{"compound": "Ag5Ba6Pd", "space_group": "Cmmm, No. 65", "method": "DFT-PBEsol", "E_form [eV per atom]": -0.24}
{"compound": "Ga2S5", "space_group": "I4/m, No. 87", "method": "DFT-r2SCAN", "calculated Eg [eV]": 2.32}
{"compound": "GeNaP", "space_group": "P6_3mc, No. 186", "method": "HISS", "conduction-band effective mass [m_0]": 0.28}
{"compound": "chalcopyrite-type zinc silicon phosphide", "system": "point defect Pt_{Zn}, with 12.5% platinum", "observed": "undoped ZnSiP2 (I-42d): band gap 2.13 eV (77 K, pseudodirect, possibly indirect or defect-related; E perpendicular to c, absorption)", "method": "LDA+U", "calculated largest energy gap near the Fermi level [eV]": 0.734, "calculated energy gap between occupied and unoccupied states [eV]": 0.000}
{"compound": "Cu2SnTe3", "space_group": "Cm, No. 8", "system": "point defect Cd_{Cu}, 1-in-10 replacement", "method": "DFT-PBEsol", "density of states within about 0.4 eV of the Fermi energy [states/eV per atom]": 0.333}
{"compound": "CrTe4Ti2(1 1 0) surface", "space_group": "C2/m, No. 12", "system": "10.8 Å thick", "method": "DFT-r2SCAN", "remark": "doubtful", "WF [eV]": 4.80}
{"compound": "ordered YSc2.5In0.5N4", "space_group": "C2/m, No. 12", "system": "point defect Cd_{Y}, 1-in-6 replacement", "method": "r2SCAN+rVV10", "calculated largest energy gap near the Fermi level [eV]": 1.115, "calculated energy gap between occupied and unoccupied states [eV]": 0.000}
{"compound": "Sr2RhCoSi2", "space_group": "P-4m2", "system": "neutral Co vacancy, 24-atom cell", "method": "DFT-PBEsol", "density of states within about 0.4 eV of the Fermi energy [states/eV per atom]": 0.630}
{"compound": "Ti2In2N", "space_group": "R-3m", "system": "(10-11) surface, 5.4 Å film", "method": "HISS", "calculated Eg [eV]": 0.00}
{"compound": "Fe2GePY", "space_group": "I4mm, No. 107", "system": "point defect S_{P}, 1-in-5 replacement", "method": "DFT-HSE06", "density of states within about 0.4 eV of the Fermi energy [states/eV per atom]": 0.313}
{"compound": "BiKSTe(11-20) surface", "space_group": "R3m, No. 160", "system": "6.4 Å thick", "method": "DFT-PBEsol", "CBM depth below vacuum [eV]": 3.39}
{"compound": "FeTi2O5", "space_group": "Cmcm", "observed": "volume 11.62 Å³/atom (diffraction)", "method": "DFT-r2SCAN", "atomic volume [Å3/atom]": 11.5}
{"compound": "ordered Sr0.5Ca0.5Ni2F6", "space_group": "C2/m, No. 12", "method": "LDA+U", "largest local magnetic moment (spin contribution) [μ_B]": 1.730}
{"compound": "Ba2TaS2Se2", "space_group": "I4/mmm", "system": "(100) surface, 11.9 Å film", "method": "r2SCAN+rVV10", "density of states within about 0.2 eV of the Fermi energy [states/eV per atom]": 0.416}
{"compound": "CuLa2LiO2S2", "space_group": "P-4m2, No. 115", "system": "neutral point defect V_{Li}, 32-atom supercell", "method": "DFT-PBEsol", "calculated largest energy gap near the Fermi level [eV]": 2.132, "calculated energy gap between occupied and unoccupied states [eV]": 0.000}
{"compound": "rock-salt gallium(III) nitride", "system": "point defect Cl_{N}, 1-in-27 replacement", "method": "DFT-r2SCAN", "substitution energy [eV]": 3.34}